Simulation summary

With DFT (LDA), we obtain for Sb substituting for S (site 3 of 7) in P2S7 [P-1] (1 in 28) a net spin magnetic moment per cell of 1 μ_B and a highest spin magnetic moment among all atomic sites of 0.770 μ_B.
With DFT-PBEsol, we obtain for a neutral Ti vacancy (site 1 of 3) in Zr$_{5}$Ti$_{3}$N$_{8}$ [P2/m] (32-atom cell) an electronic DOS in a window of about ±0.4 eV centered on the Fermi energy of 0.312 states/eV per atom.
In the lab, SnO2 (Pbcn) shows a band gap of 3.74 eV (film, optical transmission). With GW (G₀W₀@r²SCAN), we obtain for Cd at the Sn position in alpha-PbO2-type tin(IV) oxide [Pbcn] (1 in 8) a calculated widest DOS gap near the Fermi level E$_{F}$ of 1.335 eV and a calculated E$_{LUMO}$ − E$_{HOMO}$ of 0.817 eV.
Calculations on a (001)-oriented CaLaSi$_{2}$ surface [Cmcm] (9.8 Å film) with DFT (r2SCAN) yield a surface energy σ of 1.03 J m⁻².